DFT results

Experimentally, I6PtRb2 (Fm-3m) has a band gap of 1.33 eV (powder) and an optical gap of 1.33 eV (powder). Calculations on I6PtRb2 in Fm-3m with QSGW with the vertex yield a quasiparticle band gap from QSGW including vertex corrections of 1.84 eV and a vertex-corrected QSGW direct band gap of 1.84 eV. In experiments on PtSbY (F-43m), the band gap is 0.16 eV (high-temperature resistivity). With QSGW with the vertex, we obtain for half-Heusler PtSbY a quasiparticle band gap from QSGW including vertex corrections of 0.61 eV and a vertex-corrected QSGW direct band gap of 0.61 eV. With QSGW with the vertex, we obtain for alpha-GaGeTe a quasiparticle band gap from QSGW including vertex corrections of 1.18 eV and a vertex-corrected QSGW direct band gap of 1.18 eV. Calculations on CF2Y2 in P-3m1 with QSGW with the vertex yield a quasiparticle band gap from QSGW including vertex corrections of 2.37 eV and a vertex-corrected QSGW direct band gap of 2.44 eV. Calculations on O6ScSr2Ta in P2_1/c with QSGW with the vertex yield a quasiparticle band gap from QSGW including vertex corrections of 6.63 eV and a vertex-corrected QSGW direct band gap of 6.67 eV. Calculations on Tl2ICl in R-3m with QSGW with the vertex yield a quasiparticle band gap from QSGW including vertex corrections of 3.83 eV and a vertex-corrected QSGW direct band gap of 3.83 eV.